KBa2O6Br (Fm-3m) by LDA => conduction-band effective mass 0.57 m_0
SrCuMnGe2 (I-4m2) by GGA-PBEsol => DOS near EF (about ±0.2 eV) 0.521 states/eV per atom, spin polarization ratio near the Fermi energy -3.96 %, Voigt–Reuss–Hill shear modulus 46.83 GPa, Young's modulus (Voigt–Reuss–Hill average) 116.2 GPa, elastic modulus C11 145.5 GPa, elastic modulus C12 24.42 GPa
YAlTa₂O₈ (P2, no. 3) by GGA-PBEsol => direction-averaged hole mass mh (harmonic mean) 1.919 m_0, median optical transition energy E_med 8.257 eV
NbVRu₃Si₂ (R3m, no. 160), ε_biax = +2% in the (0001) plane by r²SCAN => atomic volume 15 A^3/atom
HfTi₂Mo₂N₅ (R-3m, no. 166) by r²SCAN => atomic volume 10 A^3/atom
FeC₄O₄ (Ibam, no. 72) by LDA (remark: doubtful: it includes the strain energy of another functional's geometry) => heat of formation -0.7 eV per atom; vs measured: FeC4O4 (P21/c): formation enthalpy = -0.7098 eV/atom (298 K, high-temperature microcalorimetry)
Fr₂KInCl₆ (Fm-3m, no. 225) by HSE => computed band-gap energy 5.0 eV
FePd2Ni (P2/m) by EAM (force field) => Voigt–Reuss–Hill shear modulus 50.20 GPa, Young's modulus (Voigt–Reuss–Hill average) 136.9 GPa, Hill-averaged Poisson ratio 0.364, longitudinal wave speed cL in a polycrystal 4.785 km s⁻¹, polycrystalline transverse sound velocity 2.212 km s⁻¹, elastic Debye temperature θD 313.5 K
MnPtS₂ (R-3m, no. 166), AFM, alternating (11-20) planes by GGA-PBEsol => net magnetization 0.0 Bohr magnetons per atom
Rb₂TlCl₅ (I4mm, no. 107), constrained to the Cs₂TlCl₅ lattice by r²SCAN => lowest photon energy hν with α ≥ 10 μm⁻¹ 3.243 eV, R at 589 nm 7.946 %, n at 589 nm 1.785, optical constant k at λ = 589 nm 0.000, n at 193 nm 1.708, optical constant k at λ = 193 nm 0.066
CrAs₂ (chromium diarsenide) (Pnn2, no. 34), at 10 GPa by N12 => computed band-gap energy 0.0 eV
Mg₃Hg₂S₄Se (I-4m2, no. 119) by v2-sregTM => conduction-band effective mass 0.18 m_0
Hf2TiFe4Ge4 (Immm) by GGA-PBEsol => atomic volume 14 A^3/atom
Mg3Pd4In2 (P-3m1) by LDA => DOS near EF (about ±0.2 eV) 0.357 states/eV per atom
TaNbRuCo₃ (R3m, no. 160) by GGA-PBEsol => heat of formation -0.2 eV per atom
Ta3Cr2 (I4/mmm), +3.6% biaxial strain in the (001) plane, other dimensions held by r²SCAN => average nearest-neighbour interatomic distance 2.719 Å, smallest first-neighbour distance of tantalum 2.707 Å, longest center-to-vertex distance in the Ta coordination polyhedron 3.323 Å
Ti3Ru2Pt (P4/mmm) by GGA-PBEsol => heat of formation -0.7 eV per atom
W₃S₂Se₂Te₂ (P3m1, no. 156), ε_biax = -1% in the (0001) plane by HSE06+D3(BJ) => atomic volume 20 A^3/atom
Pb₃GeO₅ (P-43m, no. 215) by rSCAN => conduction-band effective mass 0.24 m_0
FePtPd3Mn3 (Pmm2) by SevenNet-0 (machine-learned potential) (remark: not the ground state) => compression modulus 165 GPa
TaMnAl₂ (P4/mmm, no. 123) by HSE (remark: doubtful: it relaxed to a cell whose proportions differ from the given one's by over 8%) => heat of formation -0.2 eV per atom
GeSiO₃ (P2/c, no. 13) by LDA => relative permittivity εr (electronic contribution, averaged over directions) 3.466, static refractive index n(0) averaged over directions 1.862
CaBiF₆ (P-3, no. 147) by SevenNet-l3i5 (machine-learned potential) (remark: doubtful) => polycrystalline transverse sound velocity 2.227 km s⁻¹, elastic Debye temperature θD 260.8 K
RhNiPd4 (Amm2) by r²SCAN => net magnetization 0.7 Bohr magnetons per atom
BaIrPb (P4/nmm, no. 129) by HSE => heat of formation -0.3 eV per atom
LiAgAlGaS₄ (I-4, no. 82) by r²SCAN => Voigt–Reuss–Hill shear modulus 23.12 GPa, Young's modulus (Voigt–Reuss–Hill average) 61.17 GPa, elastic modulus C11 78.64 GPa, elastic modulus C12 42.93 GPa, elastic modulus C13 50.08 GPa
LaAgIn₅ (P4/mmm, no. 123), -2.25% (001) biaxial strain, out-of-plane dimension fixed by GGA-PBEsol => strain energy 10.71 meV per atom, direction-averaged in-plane stress σip (positive for tension) -3.248 GPa
CBr₄ (tetrabromomethane) (Cmc2₁, no. 36) by r²SCAN+D3(BJ) => direction-averaged hole mass mh (harmonic mean) 1.656 m_0
CdPt₅Pd₂ (I4/mmm, no. 139), sheared by +5.4% between the [001] and [100] axes by HSE => computed band-gap energy 0.0 eV
CrFe₅Pd₂ (I4/mmm, no. 139) by r²SCAN (remark: doubtful; without LO-TO splitting) => highest phonon wavenumber at q = 0 (without LO–TO splitting) 298 cm-1
CaGeO3 wollastonite (P-1), +0.8% biaxial strain in the (001) plane by r²SCAN (remark: doubtful) => direction-averaged hole mass mh (harmonic mean) 4.771 m_0
Fe2BiNbO6 (R3) by PBEsol+U+SOC => highest spin magnetic moment among all atomic sites 3.747 μB, highest atom-resolved orbital moment mL in absolute value 0.005 μB